formula & space group & system & lab value & method & result \\
\hline
4H-BaRuO3 & P63/mmc & double counting: following, kelvin: 600 & - & PBEsol+DMFT at 600 K, paramagnetic & band gap of the paramagnetic state from DMFT 0.0 eV; ratio of the DMFT effective mass to the band mass 1.9; DMFT electronic specific heat coefficient per formula unit 21.1 mJ/(mol K²); DMFT long-time local moment along one axis in the paramagnetic state, maximum over sites 0.8 μ_B; largest DMFT instantaneous local moment m_inst along the spin quantisation axis 1.73 μ_B \\
LiMn2FeF8 & P-1 & start: r²SCAN & - & DFT (r2SCAN) & r2SCAN mean-field band gap underlying one-shot GW 0.58 eV \\
Bi1 Br1 Cd1 Se2 & Pnma, no. 62 & - & volume 27.14 Å³/atom (293 K, diffraction) & r2SCAN+rVV10 & mean atomic volume 27.1 Å^3/atom \\
Li4Lu3YO8 & P-4m2 & - & - & DD-r2SCANH with spin-orbit coupling & computed band gap E_g 7.21 eV \\
Ti2VB6 & P6/mmm & - & - & r²SCAN & magnetic moment per atom 0.00 μB/atom \\
ordered Ba1.5Ca0.5Hg & P4/mmm, no. 123 & - & - & r²SCAN & theoretical density 5.62 g/cm^3; energy relative to competing phases 37 meV per atom; cohesive energy 1.92 eV/atom; density of states at the Fermi level 0.99 per eV per atom \\
LiBeF3 & P21/c & - & LiBeF3 (phase not stated): formation enthalpy -394.5 kcal/mol (298 K) & r2SCAN0 & ΔE_f -3.48 eV/atom \\
Ra2AcSbO6 & P-3m1 & - & - & r2SCANh & magnetic moment per atom 0.00 μB/atom \\
potassium manganese gallium arsenide (KMnGa2As) & P4/mmm, no. 123 & - & - & r²SCAN & mean atomic volume 21.9 Å^3/atom \\
cesium titanium telluride (Cs2TiTe3) & Cmcm, no. 63 & - & - & r2SCAN+rVV10 & theoretical density 4.63 g/cm^3; energy relative to competing phases -26 meV per atom; cohesive energy 3.48 eV/atom \\
potassium aluminum carbide (K3AlC6) & Pm-3m, no. 221 & - & - & r²SCAN & magnetic moment per atom 0.00 μB/atom \\
manganese vanadium fluoride (Mn2VF6) & P-31m, no. 162 & - & - & GGA-PBE & theoretical density 3.95 g/cm^3; energy relative to competing phases 113 meV per atom; cohesive energy 4.57 eV/atom \\
Gd2MnTe4 & Fd-3m & - & - & r²SCAN & theoretical density 5.94 g/cm^3; energy relative to competing phases 22 meV per atom; cohesive energy 4.24 eV/atom \\
uranium titanium oxide (U2TiO6) & C2/c, no. 15 & - & - & r2SCAN+U & maximum local magnetic moment 1.68 μ_B; μ_0M 0.00 T; magnetic energy difference ΔE = E_other − E_FM (lowest-energy other order) -1 meV per magnetic atom \\
gadolinium cadmium selenide (Gd2CdSe4) & Fd-3m, no. 227 & - & Gd2CdSe4 (Th3P4 type, I-43d): density 6.94 g/cm³ & r²SCAN & theoretical density 5.97 g/cm^3; energy relative to competing phases 13 meV per atom; cohesive energy 4.48 eV/atom \\
lithium vanadium fluoride (LiVF3) & R3c, no. 161 & - & - & GGA-PBE & theoretical density 3.38 g/cm^3; cohesive energy 4.73 eV/atom \\